Formula	Space group	Theory	Volume per atom [Å^3/atom]	measured
Au2 Ca3 Zn4	C2/m, No. 12	r2SCAN	21.8	-
CaPu2F11	Ibam	r2SCAN+U	16.6	-
C<sub>19</sub>H<sub>31</sub>ClN<sub>2</sub>O	P1, No. 1	r2SCAN+rVV10	8.3	-
F8 Tl5 Y1	I-4, No. 82	r2SCAN	18.4	-
PdAuZn6	P4/mmm	r2SCAN	14.3	-
Ag5 Al4 Ga2	C2/m, No. 12	r2SCAN	18.1	-
orthorhombic Al<sub>2</sub>W<sub>3</sub>O<sub>12</sub>	-	r2SCAN	15.4	-
O7 Pa2 Th1	R-3m, No. 166	r2SCAN	13.9	-
Si3 Ti4 V1	I4/mcm, No. 140	r2SCAN	14.7	-
monazite-type TbPO<sub>4</sub>	-	r2SCAN	11.4	TbPO4 (I41/amd): volume 12.19 Å³/atom (diffraction)
Cu2 Ho2 O5	Pna2<sub>1</sub>, No. 33	r2SCAN	12.9	volume 13.10 Å³/atom (diffraction)
ThAs8O18	C2/c	r2SCAN	15.3	volume 15.02 Å³/atom (293 K, diffraction)